First-principles data

PBE+D3 gives a (110)-oriented B1 zinc(II) oxide surface (13.8 Å film) (remark: doubtful: it includes the strain energy of another functional's geometry) a surface energy σ of 1.81 J/m².

DFT-PBEsol gives a (0001)-oriented surface of Y-Ga compound YGa3 (P63/mmc, #194) (9.0 Å film) a surface energy σ of 1.18 J/m².

DFT (LDA) predicts that a (010)-oriented ordered Ga0.6Al0.4P surface (Cm, #8) (3.8 Å film) has a surface energy σ of 0.85 J/m².

PBE+rVV10L predicts that the (11-20) surface of Ti2C (R-3m) (6.1 Å film) (remark: doubtful: it includes the strain energy of another functional's geometry) has a surface energy σ of 3.20 J/m².

PBE+D3(BJ) predicts that a (001)-oriented rocksalt lanthanum monotelluride surface (Fm-3m, #225) (6.4 Å film) has a surface energy σ of 0.58 J/m².

DFT-PBEsol predicts that a (10-10)-oriented lanthanum scandium oxide surface (P63/mmc, #194) (12.9 Å film) has a surface energy σ of 0.73 J/m².

revPBE predicts that a (10-10)-oriented lutetium trifluoride surface (P-3m1, #164) (10.1 Å film) (remark: doubtful: it includes the strain energy of another functional's geometry) has a surface energy σ of 0.18 J/m².

WC predicts that the (001) surface of Ni3Al4 (C2/m) (13.7 Å film) (remark: doubtful: it includes the strain energy of another functional's geometry) has a surface energy σ of 1.60 J/m².

DFT-PBE gives a (100)-oriented Ga3PAsSb surface (Imm2, #44) (8.1 Å film) a surface energy σ of 0.52 J/m².

DFT-PBE gives a (110)-oriented surface of Be-Fe-Ni compound BeFeNi2 (P4/mmm, #123) (5.4 Å film) a surface energy σ of 2.36 J/m².

DFT-PBE predicts that a (010)-oriented surface of gallium aluminum nitride (Ga2AlN3) (Imm2, #44) (19.1 Å film) has a surface energy σ of 1.72 J/m².

PW91 predicts that a (001)-oriented huebnerite manganese(II) tungstate surface (5.0 Å film) (remark: doubtful: it includes the strain energy of another functional's geometry) has a surface energy σ of 0.61 J/m².

When Mo (bcc, Im-3m) is measured, the mean surface energy is 2.2 J/m². LDA (VWN) gives a (111)-oriented molybdenum surface (7.3 Å film) (remark: doubtful: it includes the strain energy of another functional's geometry) a surface energy σ of 3.56 J/m².

DFT-PBE gives the (0001) surface of corundum-type In2O3 (R-3c) (14.8 Å film) a surface energy σ of 1.03 J/m².

PET-OMAD-S (machine-learned potential) gives a (100)-oriented surface of sodium lithium cobalt oxide (Na2LiCo3O6) (C2/m, #12) (12.6 Å film) a surface energy σ of 0.85 J/m².

DFT-PBE predicts that the (100) surface of Ti2PtPdSi2 (Pmn21) (5.7 Å film) has a surface energy σ of 2.19 J/m².

SevenNet-0 (machine-learned potential) gives a (11-20)-oriented NiAs-type chromium(II) telluride surface (8.1 Å film) a surface energy σ of 0.49 J/m².

WC gives a (001)-oriented surface of Pd-Au compound Pd2Au (Cmcm, #63) (9.9 Å film) (remark: doubtful: it includes the strain energy of another functional's geometry) a surface energy σ of 1.69 J/m².

As measured, Fe (Im-3m) has a mean surface energy of 2.475 J/m² (extrapolated to 0 K, from the liquid's surface tension). EAM (force field) predicts that a (110)-oriented alpha-elemental iron surface (9.9 Å film) has a surface energy σ of 1.65 J/m².

DFT-PBEsol predicts that a (11-20)-oriented ordered In0.5Al0.5As0.5Sb0.5 surface (R3m, #160) (6.6 Å film) (remark: doubtful: it includes the strain energy of another functional's geometry) has a surface energy σ of 0.60 J/m².

SCAN predicts that the (11-20) surface of MoIr (P-6m2) (5.5 Å film) (remark: doubtful: it includes the strain energy of another functional's geometry) has a surface energy σ of 3.07 J/m².

In the lab, SiO2 (quartz, P3121) shows a mean surface energy of 0.78 J/m² (powder). RPBE gives a (0001)-oriented alpha-quartz silicon dioxide surface (P3221, #154) (10.9 Å film) (remark: doubtful: it includes the strain energy of another functional's geometry) a surface energy σ of 2.16 J/m².

DFT-PBE predicts that a (010)-oriented Al6As3SbP2 surface (Cm, #8) (6.0 Å film) (remark: doubtful: it includes the strain energy of another functional's geometry) has a surface energy σ of 0.88 J/m².

DFT-PBEsol gives a (11-20)-oriented cadmium metaarsenate surface (P-31m, #162) (4.9 Å film) a surface energy σ of 0.82 J/m².

DFT-PBEsol predicts that a (11-20)-oriented surface of zirconium titanium vanadium nitride (ZrTiVN3) (P3m1, #156) (9.1 Å film) has a surface energy σ of 2.50 J/m².

BLYP predicts that a (001)-oriented surface of Ru-Al compound Ru2Al3 (I4/mmm, #139) (14.3 Å film) has a surface energy σ of 0.83 J/m².

DFT-r2SCAN gives a (100)-oriented Lu4S5O surface (C2, #5) (4.9 Å film) a surface energy σ of 0.74 J/m².

PET-MAD-S 1.6 (machine-learned potential) predicts that the (11-20) surface of Pb2SSe (R-3m) (8.5 Å film) has a surface energy σ of 0.28 J/m².

PBE+D3(BJ) predicts that a (110)-oriented chalcopyrite silver indium diselenide surface (I-42d, #122) (8.8 Å film) (remark: doubtful: it includes the strain energy of another functional's geometry) has a surface energy σ of 0.45 J/m².

DFT (LDA) predicts that a (100)-oriented ordered Cd0.8Zn0.2S0.6Se0.4 surface (Imm2, #44) (8.2 Å film) has a surface energy σ of 0.47 J/m².

DFT-PBEsol predicts that the (100) surface of Na5Cl3Br2 (C2/m) (9.1 Å film) has a surface energy σ of 0.22 J/m².

PET-OMat-S (machine-learned potential) gives the (11-20) surface of MoN (P63/mmc) (7.2 Å film) a surface energy σ of 2.08 J/m².